Within PBEsol, a nanosheet of Sb4S3SeTe2 (remark: without LO-TO splitting) is found to have a highest zone-center phonon frequency of 254 cm⁻¹.
Within GFN1-xTB (tight binding), trigonal titanium dioxide (TiO2) (space group P3221) (+1.6% uniaxial strain parallel to [1-100]) is found to have a calculated band gap of 3.1 eV. In experiments on unstrained TiO2 (phase not stated), the band gap is 3.2 eV (bulk).
hexagonal Cs3AuSe (space group P63/mmc) (fixed Cs3AuS cell) was studied in HSE06@PBE, where its calculated smallest direct gap equals 2.397 eV.
tetragonal GaAl3Se4 (space group I-42m) (fixed GaAl3Te4 cell) was studied in PBEsol, where its mean distance to the nearest neighbour equals 2.659 Å and its mean distance from the Se site to its 2 nearest neighbours equals 2.461 Å.
NaCl-type barium sulfide (+2% uniaxial strain parallel to [110]) was studied in PBEsol, where its volume equals 32 Å³ per atom. As measured, unstrained BaS (Fm-3m) has a volume of 32.58 Å³/atom (diffraction).
Within LDA, monoclinic VTi3Si4 (space group Pm) is found to have a volume of 14 Å³ per atom.
InGa2Al2P5 (space group R3m) was studied in GFN1-xTB (tight binding), where its volume equals 23 Å³ per atom.
Within PBEsol, Y2CuGa8 (space group P4/mmm) is found to have a density of states within about 0.4 eV of the Fermi level of 0.373 states/eV per atom.
orthorhombic sodium lanthanum titanate (NaLaTi2O6) (space group Imm2) was studied in LAK, where its calculated smallest direct gap equals 2.701 eV.
Within PBE, tetragonal LaPdBiSb (space group P4/nmm) is found to have a bulk modulus of 59 GPa.
cubic aluminum nitride (AlN) (space group F-43m) (-0.8% isotropic strain within the (001) plane) was studied in GW (G0W0 from PBE), where its calculated smallest direct gap equals 5.624 eV. Experimentally, AlN (F-43m) has a smallest direct gap of 5.93 eV (film, spectroscopic ellipsometry).
orthorhombic HfF2Cl2 (space group Cmmm) was studied in PBE+D3(BJ), where its volume equals 26 Å³ per atom.
hexagonal HfWN2 (space group P-6m2) (-2.4% uniaxial strain parallel to [0001]) was studied in PBE, where its mean transverse strain equals 0.682 %.
Within WC, tetragonal NiSi3P4 (space group I-42m) (under 4 GPa) is found to have a volume of 17 Å³ per atom. Measurements on NiSi3P4 (I-42m) at ambient pressure find a volume of 17.22 Å³/atom (diffraction).
Within PBE0@PBE, antifluorite potassium sulfide is found to have a calculated smallest direct gap of 4.528 eV.
Within MEAM (force field), tetragonal CrFe2Co2Ni7 (space group P-4m2) is found to have a volume of 11 Å³ per atom.